Q: What does r2SCAN+U+rVV10 give for TiVO4(OH) in P-1?
A: The net magnetic moment is 0.00 μB/atom.

Q: What does hybrid DFT (HSE06) give for magnesium selenide in P6_3/mmc, #194?
A: The calculated least direct gap is 3.51 eV and the calculated band gap with spin-orbit coupling is 2.73 eV.
In experiments on MgSe (zinc blende, F-43m), the band gap is 4.05 eV (300 K).

Task: estimate the DFT (r2SCAN) result for NaY7Si8 in Pmmn, #59.
Answer: mean surface energy of the equilibrium shape 0.55 J/m², share of the equilibrium shape on its main form of face 67 %, flatness of the equilibrium shape 3.62, elongation of the equilibrium shape 1.28, sphericity of the equilibrium shape 0.66 and formation energy of a 5 nm particle -0.655 eV per atom

Q: What does DFT (r2SCAN) give for Cs8Zr4Ti12O35Te in P1, #1?
A: The formation energy is -3.09 eV/atom.

Q: What does DFT (r2SCAN) give for a LaYPd5Si2(112) slab in P4/mmm, #123?
A: The work function is 4.05 eV.

Task: estimate the DFT (r2SCAN) result for HfAl4C4 in P-3m1, #164.
Answer: shear modulus 141 GPa and Young's modulus 339 GPa

Q: What does RPBE give for a Na2TaW5N8(0001) slab in P3m1, #156?
A: The adsorption energy of O by RPBE is -0.33 eV.

Task: estimate the DFT (r2SCAN) result for NaSr2IrO6 in P2_1/c, #14.
Answer: shear modulus 41 GPa and Young's modulus 107 GPa

Q: What does DFT (r2SCAN) give for the neutral N vacancy in Hf7Nb2N9 in Fm-3m, #225?
A: The change of the net moment by a vacancy is 0.00 μB.

Task: estimate the r2SCAN+rVV10 result for a Ga7AlO12(0001) slab in R-3, #148.
Answer: surface energy 1.48 J/m2

Task: estimate the HSEsol result for Sr7PdSc16Se32 in P-1, #2.
Answer: volume 25.9 Å³/atom

Q: What does r2SCAN+rVV10 give for KWO3 in Pm-3m, #221?
A: The bulk modulus is 231 GPa.

Q: What does DFT (r2SCAN) give for Hf8In4N5 in R-3m?
A: The formation energy is -1.23 eV/atom.

Q: What does DFT (r2SCAN) give for double perovskite La2MgIrO6?
A: The calculated least direct gap is 0.34 eV.

Q: What does r2SCAN+rVV10 give for the (0001) surface of 2H-SnS2 in P-3m1?
A: The ionization energy is 7.08 eV.
Experimentally, SnS2 (P-3m1) has an ionisation energy of 6.44 eV (single crystal, 300 K, slight surface contamination, possible band bending, XPS).

Q: What does DFT (r2SCAN) give for Ti3Ni20B6C in Imm2, #44 (spin-paired calculation)?
A: The volume is 9.8 Å³/atom.

Task: estimate the DFT (r2SCAN) result for a potassium bismuthate(0001) slab in R-3, #148.
Answer: ionization energy 4.70 eV

Q: What does r2SCAN+U give for Ca2CuMoO6 in P2_1/c, #14?
A: The net magnetic moment is 0.00 μB/atom.

Q: What does DFT (r2SCAN) give for Y4Rh2N in P4/mmm, #123?
A: The net magnetic moment is 0.00 μB/atom.

Q: What does DFT (r2SCAN) give for ZrSiN in P4/nmm, #129?
A: The volume is 13.8 Å³/atom.

Q: What does DFT (r2SCAN) give for cadmium(II) carbonate in Cmcm, #63?
A: The bulk modulus is 100 GPa.
In experiments on CdCO3 (calcite structure, R-3c), the bulk modulus is 97 GPa (powder, 300 K, high-pressure energy-dispersive XRD).

Q: What does r2SCAN+rVV10 give for Zr3Ti3ZnSb in R3?
A: The calculated band gap is 0.00 eV.

Q: What does DFT (r2SCAN) give for Li3CuGa4S8 in P-4?
A: The volume is 19.5 Å³/atom.

Q: What does DFT-PBEsol give for a Ca3ZnO(100) slab in Pm-3m, #221?
A: The surface energy is 0.63 J/m2.